Calculated properties

revPBE predicts that rock-salt cadmium sulphide has a mean atomic volume of 21.1 Å^3/atom. In the lab, CdS (F-43m) shows a volume of 24.81 Å³/atom (diffraction).